{"formula": "Y₃P₂Bi", "sg": "P-3m1", "case": "under 1 GPa pressure", "xc": "PBEsol", "volume [Å³/atom]": 24.1}
{"formula": "4BS (Pb₅SO₈)", "case": "ε_biax = +2% in the (001) plane", "xc": "PET-OMAD-S (machine-learned potential)", "volume [Å³/atom]": 18.1, "experiment": "unstrained Pb5SO8 (P21/c): volume = 17.52 Å³/atom (diffraction)"}